DFT results

Compound	Symmetry	Case	Functional	Remark	Result	lab value
tetragonal Hg2SnGeP4	I-4	-	PBEsol	-	E_f 0.00 eV/atom	-
cubic ErMnIr4	F-43m	-	PBEsol	not the ground state	mean atomic volume 16.5 Å³/atom	-
rhombohedral KCoSe2	R-3m	-	PET-OMat-S (machine-learned potential)	-	mean atomic volume 21.8 Å³/atom	-
cubic Mo6PtAg	Pm-3	-	SCAN+rVV10	-	mean atomic volume 15.4 Å³/atom	-
rhombohedral Ta5Mo2	R-3m	-	PET-OMat-S (machine-learned potential)	-	G_VRH 51.11 GPa; isotropic Young's modulus in the Voigt–Reuss–Hill (VRH) scheme 141.5 GPa; single-crystal elastic constant C11 264.1 GPa; single-crystal elastic constant C12 172.6 GPa; single-crystal elastic constant C13 171.0 GPa; single-crystal elastic constant C33 286.2 GPa	-
BN	F-43m	-1.5% uniaxial strain along [111]	non-SCC DFTB (tight binding)	-	theoretical direct band gap 8.856 eV	BN (hexagonal (layered), P63/mmc): smallest direct gap 6.42 eV (film, 300 K, photocurrent excitation spectroscopy)
rhombohedral GdAgO2	R-3m	-	r²SCAN	-	net spin moment 1.75 μ_B/atom	-
cubic PdPtGe	F-43m	-	LDA	-	E_f -0.44 eV/atom	-
rhombohedral Sr2AsBr	R-3m	+3.6% biaxial strain in the (0001) plane	r²SCAN	-	strain along the (0001) plane normal -3.082 %	-
Y3As2Bi	P-3m1	+0.8% biaxial strain in the (0001) plane	PET-OMat-S (machine-learned potential)	-	strain energy Es 1.081 meV/atom; average in-plane normal stress (+ tensile, − compressive) 0.804 GPa	-
tetragonal Zn2SeS	P-4m2	4 + 4 superlattice	r²SCAN	-	mass density 4.756 g/cc; average nearest-neighbour interatomic distance 2.388 angstrom; a-axis lattice constant 3.911 angstrom; unit-cell parameter c 22.07 angstrom; average distance between S and its 4 nearest neighbours 2.351 angstrom; average distance between Se and its 4 nearest neighbours 2.437 angstrom	-
monoclinic Pb5GeTe6	C2/m	-	PBEsol	-	mean atomic volume 32.1 Å³/atom	-